When Gd3CuO6 in P-1 is calculated with r2SCAN+U, the mean atomic volume is 13.4 A^3/atom.

We ran HSE06 on Y2Sc2Tl2O in I4/mmm (remark: without scattering by electrons; metallic, and in good metals electrons carry most of the heat; the lattice part leaves out scattering by electrons, so may be too high) and found that its a-axis lattice thermal conductivity at room temperature (BTE, HSE06) is 9.01 W/(m·K), its κph,b (300 K, HSE06 BTE) is 9.01 W/(m·K), its BTE-predicted c-direction phonon thermal conductivity κph at room temperature in HSE06 is 2.56 W/(m·K), its direction-averaged LTC in the isotopically pure limit at room temperature (phonon BTE at the HSE06 level) is 6.87 W/(m·K) and its BTE-calculated κ_latt in the direction of easiest heat flow at room temperature (DFT-HSE06) is 9.01 W/(m·K).

We ran Meep, on r2SCAN with the gap of ABINIT's r2SCAN on Ca2MnO4 in I4/mmm (gap: own, wavelength: 248, period: 100, width: 30, height: 150) and found that its polarization extinction ratio (PER) of the wire grid at 248 nm is 11.7 dB and its pass-axis transmittance of the wire grid at 248 nm is 59 %.

When Li5SbO5 in C2/m is calculated with r²SCAN, the mass per unit volume is 3.69 g/cm3, the energy relative to the most stable decomposition products is -17 meV/atom and the cohesive energy (E_coh) is 4.28 eV/atom.

We ran r²SCAN on CoIn8 in P4/nbm and found that its formation energy per atom is 0.05 eV/atom.

We ran r2SCAN+rVV10 on Hf2Ni3 in I4/mmm (remark: the magnetic order is undecided) and found that its net spin moment is 0.00 μB per atom.

We ran r²SCAN on the (112) surface plane of Ta4NiAl in P4/mcc (spin polarisation off) and found that its surface energy per unit area is 2.71 J/m^2.

When MnSiO3 in C2/c is calculated with r2SCAN+U, the G is 46 GPa and the Young modulus is 119 GPa.

When MgTa2O6 in Pbcn is calculated with HSE06, the BTE-calculated κ_latt in the direction of easiest heat flow at room temperature (DFT-HSE06) is 8.17 W/(m·K).

When Fe6Ga2B in P4/mmm is calculated with r²SCAN, the net spin moment is 1.58 μB per atom.

In the lab, In2Si2O7 (C2/m) shows a highest zone-centre phonon of 1175 cm⁻¹ (infrared spectroscopy). We ran r2SCAN, harmonic on thortveitite-type In2Si2O7 and found that its r2SCAN-calculated lowest optical vibrational frequency at Γ (minus sign for imaginary modes) is 110 1/cm, its frequency of the top phonon branch at Γ at the r2SCAN level, ignoring LO-TO splitting is 1153 1/cm, its lowest r2SCAN vibrational frequency among modes that double the unit cell (negative for an imaginary mode) is 69 1/cm, its wavenumber of the largest imaginary mode at the r²SCAN level (written as negative, 0 if absent) is 0 1/cm, its maximum phonon wavenumber at the r2SCAN level is 1214 1/cm and its phonon DOS centroid (r2SCAN) is 458 1/cm.

When SmThN2 in R-3m is calculated with r²SCAN, the formation energy per atom is -1.77 eV/atom.

We ran HSE06 on ordered Hg0.5Cd0.5Te in P-4m2 and found that its computed E_gap is 0.72 eV.

We ran r2SCAN+rVV10 on Ag2Ga2Te3S in C2 and found that its formation energy per atom is -0.36 eV/atom.

When anticotunnite Rb2S is calculated with r²SCAN, the G is 7 GPa and the Young modulus is 19 GPa.

We ran r²SCAN on La10Bi8O27 in P1 and found that its piezoelectric d coefficient for hydrostatic loading is 5.1 pC/N, its largest shear piezoelectric strain constant is 5.0 pC/N and its largest squared coupling factor of the thickness-shear mode is 0.4 %.

We ran r²SCAN on SrZrSe3 in Pnma and found that its G is 28 GPa and its Young modulus is 70 GPa.

We ran r²SCAN on the (100) surface plane of TbMn4Si2 in P42/mnm and found that its E_vac − EF is 3.51 eV.

Experimentally, NbRhSi (Pnma) has a volume of 14.48 Å³/atom (diffraction). When NbRhSi in Pnma is calculated with r²SCAN, the mean atomic volume is 14.6 A^3/atom.

We ran r2SCAN+rVV10 on BaZnCl4 in Pnna and found that its lattice thermal conductivity along the most conductive direction at room temperature (BTE, r2SCAN) is 0.74 W/(m·K).

We ran r2SCAN+rVV10 on the (213) surface plane of In2GeTe4 in I-4 and found that its surface energy per unit area is 0.31 J/m^2.

We ran r²SCAN on Sn3WO6 in C2/c and found that its ε_inf is 5.32, its min. optical phonon freq. is 21 1/cm and its ω_max(Γ) with LO–TO splitting is 914 1/cm.

We ran an independent-particle absorption spectrum (r2SCAN+U) on Na4CuO3 in Cc and found that its photovoltaic efficiency limit for an absorber thickness of 100 nm is 14.0 %.

When AcHf2N3 in P-3m1 is calculated with r²SCAN, the mass per unit volume is 12.37 g/cm3, the energy relative to the most stable decomposition products is 27 meV/atom, the cohesive energy (E_coh) is 6.79 eV/atom and the density of states at the Fermi energy is 0.21 per eV per atom.

When ZnGa2GeN4 in Pmn21 (bands: hse06, direction: fastest, kelvin: 300, field: 100, length: 50, alpha: 0.25) is calculated with ensemble Monte Carlo (on r2SCAN's valleys corrected by HSE06, with an input set by hand) (remark: with an input chosen by hand), the electron v_avg from x = 0 to 50 nm under an applied field of 100 kV/cm is 2.31 10⁷ cm/s and the μe along the field (Monte Carlo) is 1700 cm²/Vs.

We ran r2SCAN+rVV10 on SrPt2As2 in P21/c and found that its formation energy per atom is -0.85 eV/atom.

We ran HSE06 on LuInO3 in P63cm and found that its computed E_gap is 3.34 eV.

We ran r²SCAN on monoclinic Sm2MoO6 and found that its κL along a at room temperature (BTE, r2SCAN) is 2.61 W/(m·K), its b-axis κl at room temperature obtained by solving the BTE with the r²SCAN functional is 2.36 W/(m·K), its lattice thermal conductivity along the c axis at room temperature (BTE, r2SCAN) is 3.28 W/(m·K), its mean free path above which phonons carry half of the heat at room temperature (Boltzmann transport, r²SCAN) is 23.1 nm, its isotropic average of the lattice thermal conductivity tensor at room temperature without isotopic disorder (phonon Boltzmann equation, r2SCAN meta-GGA) is 2.78 W/(m·K) and its 4ph scattering rate Γ_4ph normalised by the total rate for heat-carrying modes at room temperature (BTE with r2SCAN force constants) is 4.9 %.

When the (100) surface of epsilon-Ag2V4O11 in C2/m is calculated with r²SCAN, the valence band maximum below the vacuum level is 6.65 eV.

When Ba2Y2O5 in Pbam is calculated with r²SCAN, the compression modulus is 86 GPa.

We ran r²SCAN on Sm2Dy3Ge4 in P21/c and found that its electrical resistivity due to phonon scattering at room temperature along the least resistive direction is 119.05 μΩ·cm.

We ran Boltzmann equation in r2SCAN+rVV10 on RbLaCdTe3 in Cmcm and found that its relative coherence contribution to the lattice thermal conductivity at room temperature (BTE, r2SCAN) is 10.13 %, its max-to-min anisotropy ratio of the phonon thermal conductivity at room temperature from r²SCAN BTE calculations is 4.18, its r2SCAN BTE phonon thermal conductivity κph in the direction of poorest heat conduction at room temperature is 0.33 W/(m·K), its mean phonon Γ/ω at room temperature (r2SCAN BTE) is 2.84 % and its average κ_lat (r2SCAN+vdW, 300 K) is 0.821 W/(m·K).